Simulation summary

Formula; Space group; Case; Functional; Remark; Result; experiment
AgAu; R3̄m; -; PET-MAD-S 1.6 (machine-learned potential); -; volume 17.6 Å³ per atom; -
CrZn12; Im-3; -; HSE12s; not the ground state; theoretical band gap 0.00 eV; -
Hg₂PbS₆Zn₃; P1; -; PBEsol0; -; volume 23.1 Å³ per atom; -
Se₈Sn₂TiW; C2/m; -; PET-OMat-S (machine-learned potential); -; volume 26.6 Å³ per atom; -
CoPt₂Si₃Ti₃; P3m1; +2% biaxial strain in the (0001) plane; DFT (PBEsol); -; "density of states within about 0.2 eV of the Fermi level 0.619 states/eV per atom; energy relative to the unstrained cell 7.603 meV/atom; mean in-plane stress, positive in tension 3.884 GPa"; -
Co₂Cu₇Sn₃; Imm2; -; DFT (r2SCAN); -; "density 9.279 g/cm³; mean distance to the nearest neighbour 2.620 Å; lattice constant a 3.928 Å; lattice constant b 11.74 Å; lattice constant c 7.128 Å; mean distance from the Co site to its 12 nearest neighbours 2.686 Å"; -
Al₃CuMo₂; P4/mmm; -1% biaxial strain in the (001) plane; r2SCAN+D3(BJ)-ATM; -; "density of states within about 0.2 eV of the Fermi level 0.494 states/eV per atom; energy relative to the unstrained cell 2.297 meV/atom; mean in-plane stress, positive in tension -2.672 GPa"; -
Ga₄Mn; Im3̄m; -; PBEsol+DMFT; not the ground state; "largest lasting moment of a d shell in the paramagnet 0.629 μB; largest instantaneous moment of a d shell 1.978 μB; mass enhancement of the quasiparticles 1.652"; -
cubic Cl₃CsPb; Pm3̄m; +0.5% biaxial strain in the (001) plane; DFT (PBEsol); -; theoretical band gap 1.85 eV; -
GeNi₉Sb₂; P4/mmm; -2% uniaxial strain along [001]; DFT (r2SCAN); -; mean transverse strain 0.736 %; -
LiSbSe₄Zn₂; I4̄2m; -; r2SCANh; -; volume 25.6 Å³ per atom; -
NbSe₅Te₃Zr₃; P3m1; on the lattice of NbMo3Se5Te3; HSE06+D3(BJ); -; theoretical band gap 0.00 eV; -
ordered MgS₀.₂₅Se₀.₇₅; Pmn2₁; -; DFT (PBEsol); -; formation energy -1.27 eV per atom; -
ZrRuSi; P-62m; +3.6% shear strain between [1-100] and [0001]; DFT (PBEsol); -; "reflectance at 589 nm 55.95 %; refractive index at 589 nm 4.176; extinction coefficient at 589 nm 3.336; refractive index at 193 nm 1.965; extinction coefficient at 193 nm 1.852"; -
GeO₄Sc₂; Fd3̄m; at 16 GPa; BEEF-vdW; -; theoretical band gap 1.70 eV; -
Ge2H6O2Te; Cmcm; -; rVV10; -; hole mass (harmonic mean over directions) 2.703 m_e; -
Ag₉NiTa₂; P4/mmm; on the lattice of Ta2Pt9Ni; EAM (force field); -; "elastic constant C11 210.1 GPa; elastic constant C12 213.6 GPa; elastic constant C13 186.1 GPa; elastic constant C33 213.1 GPa; elastic constant C44 92.67 GPa"; -
SrZrN2; R-3m; -; BEEF-vdW; -; volume 14.8 Å³ per atom; -
MgLu2B6; P6/mmm; P6/mmm order with 67% unlike pairs; r2SCAN+SOC; -; density of states within about 0.4 eV of the Fermi level 0.227 states/eV per atom; -
HfO₅SeZr; Pm; -0.5% uniaxial strain along [010]; HSE06+D3; -; volume 13.4 Å³ per atom; -
Ni2SiGe; Fm-3m; at 12 GPa; DFT (r2SCAN); -; "density of states within about 0.2 eV of the Fermi level 0.304 states/eV per atom; mean Fermi velocity 6.885 10⁵ m/s"; -
F₆MgTi; P3̄1c; -; HSE06+BSE; -; "binding energy of the lowest direct exciton 3.456 eV; energy of the lowest bright exciton 4.703 eV; onset of strong absorption (10 per μm) 4.551 eV; reflectance at 589 nm 5.887 %; refractive index at 589 nm 1.641"; -
O₅Sr₂V₂; Pmmm; -; hybrid DFT (HSE06); -; largest spin moment on one atom 1.455 μB; -
BaO₉Si₄; C2; -; HISS; -; "theoretical smallest direct gap 7.113 eV; hole mass (harmonic mean over directions) 1.943 m_e; shear modulus (Hill average) 66.40 GPa; Young's modulus (Hill average) 175.7 GPa; Poisson's ratio (Hill average) 0.323; longitudinal speed of sound in a polycrystal 7.813 km/s"; -
Hf₂Te₆Ti; C2/m; -; rev-vdW-DF2; -; density of states within about 0.2 eV of the Fermi level 0.352 states/eV per atom; -
As₂GeO₇; P6₃/m; on the lattice of SiAs2O7; AK13; -; electron effective mass 0.60 electron masses; -
IrSr₂; C2/m; -; DFT (r2SCAN); -; "density 6.384 g/cm³; mean distance to the nearest neighbour 2.925 Å; lattice constant a 11.88 Å; lattice constant b 4.551 Å; lattice constant c 8.510 Å; β of the conventional cell 123.8 °"; -
TeZn; -; -; MACE-MPA-0 (machine-learned potential); -; bulk modulus 46 GPa; bulk modulus 51 GPa (zincblende)
Ca₂Cl₆Pb; P3̄1m; -; r2SCAN+D3(BJ); -; theoretical smallest direct gap 4.451 eV; -
FePdSe₄; P1̄; -; hybrid DFT (HSE06); -; density of states within about 0.4 eV of the Fermi level 0.411 states/eV per atom; -
C₁₀HgMn₂O₁₀; P1̄; +3% biaxial strain in the (010) plane; r2SCAN+rVV10; -; volume 15.3 Å³ per atom; unstrained C10HgMn2O10 (P-1): volume 16.19 Å³/atom (diffraction)
MgRh₄TiZn₂; I4̄m2; -; DFT (PBEsol); -; "longitudinal speed of sound in a polycrystal 5.655 km/s; transverse speed of sound in a polycrystal 2.984 km/s; elastic Debye temperature 415.4 K"; -